Computed values

Crystal, Symmetry, Case, Theory, Remark, Result, experiment
tetragonal Fe8Si, "I4/mmm, #139", spins ferromagnetic, r2SCAN meta-GGA, doubtful: it relaxed to a cell whose proportions differ from the given one's by over 8%, magnetic moment per atom 2.30 μB/atom, -
hexagonal W2Ir3Co3, "P-6m2, #187", -, MS2, -, N(E) within ~0.2 eV of EF 0.412 states/eV per atom; electron spin polarization in an energy window around EF 9.16 %; largest local spin magnetic moment μ_spin 1.368 μB, -
tetragonal BaTiPb2O6, "P4mm, #99", -, r2SCAN meta-GGA, -, average volume per atom 14.7 Å^3/atom, -
monoclinic Sc4Mn2Fe2Si3Ge, "Pm, #6", "+3% biaxial strain in the (010) plane, other dimensions held", DFT (PBEsol), -, magnetic moment per atom 0.45 μB/atom, -
monoclinic C4H6N6Se3, "C2/c, #15", -, HSE06+D3, -, mass density 2.540 g/cm3; mean distance to the closest neighbouring atom 1.239 Å; a 13.63 Å; lattice parameter b 8.263 Å; c-axis lattice parameter 8.718 Å; angle between the a and c axes of the conventional cell 92.42 degrees, -
rhombohedral LiBrF6, "R-3m, #166", -, r2SCAN meta-GGA, -, average volume per atom 14.9 Å^3/atom, -
orthorhombic carbon subsulfide, "Cmce, #64", -, DFT-LDA, -, calculated band gap 2.16 eV, -
trigonal Pd2SbTe3, "P-3m1, #164", -, PET-OMat-S (machine-learned potential), -, bulk modulus K 53 GPa, -
triclinic C28H26N4S4, "P-1, #2", at 4.5 GPa, r2SCAN+D3(BJ), -, average volume per atom 8.3 Å^3/atom, "C28H26N4S4 (P-1) at ambient pressure: volume 10.55 Å³/atom (133 K, diffraction)"
Pb2FeTaO6, Pmm2, -, r2SCAN+SOC, not the ground state, magnetic moment per atom 0.50 μB/atom, -
orthorhombic Ca3SnF2, "Cmcm, #63", at 0.5 GPa, r2SCAN meta-GGA, doubtful, conduction-band effective mass 0.65 m_e, -
monoclinic Li2BaGeS3Se, "Cm, #8", -, HSE06 hybrid DFT, -, calculated minimum direct energy gap 2.993 eV; mh* (harmonic average over directions) 0.895 m_e, -